First-principles data

Hf2WB6 (R-3m, #166) by r²SCAN => formation enthalpy -0.75 eV/atom
BiSbBr4Cl2 (C2, #5) by optB86b-vdW => V/N 33.3 Å^3/atom
Hg3Te2 (P-3m1, #164) by r²SCAN => formation enthalpy -0.08 eV/atom
Pr3Cu4Ge4 (Immm, #71) by r²SCAN => V/N 19.0 Å^3/atom
MgMoO3 (C2/m, #12) by r²SCAN => theoretical minimum direct band gap 0.69 eV
BaAuBi (P63/mmc) by r2SCAN+rVV10 => V/N 32.2 Å^3/atom; vs experimental value: volume 31.84 Å³/atom (diffraction)
LiSbO3 (Fddd, #70) by r²SCAN => density 4.97 g/cc, E_compound − E_competing phases 59 meV per atom, cohesive energy 4.32 eV/atom
Na-doped SnO (10^16 cm⁻³) grown at 500 °C with an anion share of 0 by r2SCAN (remark: an upper limit) => log10 of the number of compensating elementary charges per cm³ 12
4H-SiC crystal grown in hydrogen (10^−1 bar, 1500 °C, anion share 1) with Al incorporated at 10^17.8 cm⁻³ and then heat-treated at 1200 °C by HSE06 defect energies in mass action (remark: hydrogen from H2 or its compound with the anion, whichever gives it the lower chemical potential) => log₁₀ of the hole density in cm⁻³ 16.91, dopant supersaturation -0.997 eV
Ta9O21(AsO4) (I-4) by r²SCAN => bulk modulus B0 190 GPa
C15 Laves phase BaPt2 by GGA-PBE => formation enthalpy -0.77 eV/atom
EuTmCuS3 (Cmcm, #63) by r²SCAN => density 6.43 g/cc, E_compound − E_competing phases -18 meV per atom